Simulation summary

Within HSE06, Ta2Au (space group I4/mcm) (on the lattice of Zr2Au) is found to have a calculated VBM–CBM gap of 0.00 eV.
Within GW (G0W0@r2SCAN), AgAlS₂ (silver aluminium sulfide) (space group Pna2₁) is found to have a calculated VBM–CBM gap of 3.47 eV. In the lab, AgAlS2 (I-42d) shows a band gap of 3.19 eV (single crystal, 300 K, thermoreflectance).
Within PBEsol, YCuGa₅ (space group P4/mmm) is found to have a lowest zone-center optical phonon frequency (negative if imaginary) of 71.62 cm^-1.
Within LDA, Pd₃TeS₃Se₂ (space group P3m1) (lattice fixed to that of Pt₃TeS₃Se₂) is found to have an average DOS within approximately ±0.2 eV of the Fermi level of 0.387 states/eV per atom.
Within r2SCAN+rVV10, SnPtS₃Se (space group Pm) is found to have an atomic volume of 21.8 Å^3/atom.
Within SevenNet-0 (machine-learned potential), chalcopyrite magnesium germanium phosphide ((100)-plane biaxial strain: -1%) is found to have a strain energy of 0.949 meV atom⁻¹ and a ⟨σ∥⟩ (tension positive) of -0.676 GPa.
LaScIn2O6 (space group R-3) (+1.6% uniaxial strain along [11-20]) was studied in r2SCAN (remark: without LO-TO splitting), where its highest optical phonon frequency at Γ equals 586 cm^-1.
Within r2SCAN, VRu₂Zn (space group P4/mmm) is found to have a lowest zone-center optical phonon frequency (negative if imaginary) of 89.35 cm^-1.
ReAlPb (space group I4mm) was studied in PBEsol, where its bulk modulus K equals 140 GPa.
BaSn₂O₃ (space group C2/c) (shear strain of +0.75% between the [001] and [010] directions) was studied in DD-PBE0, where its calculated VBM–CBM gap equals 2.06 eV.
Within PBEsol, Na3AgCl3Br (space group Pm-3m) is found to have an atomic volume of 22.2 Å^3/atom.
Within HSE12, LaPtSi (space group I4₁md) is found to have an average DOS within approximately ±0.2 eV of the Fermi level of 0.432 states/eV per atom.
AgCu₂PS₄ (space group Pmn2₁) ((001)-plane biaxial strain: +0.8%) was studied in PBEsol (remark: doubtful), where its average ε∞ equals 9.371 and its directionally averaged long-wavelength refractive index equals 3.061.
Ti₂Ag (space group I4/mmm) (-1.5% axial strain in the [001] direction) was studied in PBEsol, where its atomic volume equals 16.6 Å^3/atom.
ordered Cd₀.₅Zn₀.₅GeBi₂ (space group I4̄) ((001)-plane biaxial strain: -4.5%) was studied in optB88-vdW, where its average DOS within approximately ±0.2 eV of the Fermi level equals 0.165 states/eV per atom, its strain energy equals 18.78 meV atom⁻¹ and its ⟨σ∥⟩ (tension positive) equals -1.980 GPa.
Within PBEsol, Ag3SbS2Te2 (space group C2) is found to have a heat of formation of -0.03 eV atom⁻¹.
2H-indium(III) arsenide was studied in BEEF-vdW, where its atomic volume equals 30.3 Å^3/atom. In experiments on InAs (F-43m), the volume is 27.79 Å³/atom (diffraction).
Within LDA, TiPd₅Si₄ (space group P4/mmm) (lattice fixed to that of TiRu₅Si₄) is found to have a calculated VBM–CBM gap of 0.00 eV.
Within MGGAC, Hf₂FeRh (space group P4/mmm) is found to have an average DOS within approximately ±0.2 eV of the Fermi level of 0.525 states/eV per atom, a ⟨vF⟩ of 4.655 10⁵ m/s, a spin polarization ratio near the Fermi energy of 41.26 % and a largest local magnetic moment (spin contribution) of 1.432 Bohr magnetons.
Within HSE06, SrHg2 (space group Cmmm) is found to have a calculated VBM–CBM gap of 0.00 eV.
ferroelectric LN was studied in HSE06, where its calculated VBM–CBM gap equals 5.13 eV. In experiments on it, the band gap is 4.0 eV (approximate).
In2Al3As3P2 (space group Imm2) (at 6 GPa) was studied in r2SCANh, where its calculated VBM–CBM gap equals 1.98 eV.
HgZn5S4Te2 (space group R3) (+4.5% shear strain between [11-20] and [0001]) was studied in Stillinger-Weber (force field), where its lowest zone-center optical phonon frequency (negative if imaginary) equals 70.90 cm^-1.
Cs₂SrMgI₂Br₄ (space group I4/mmm) was studied in HSE06 (remark: doubtful: it includes the strain energy of another functional's geometry), where its heat of formation equals -1.90 eV atom⁻¹.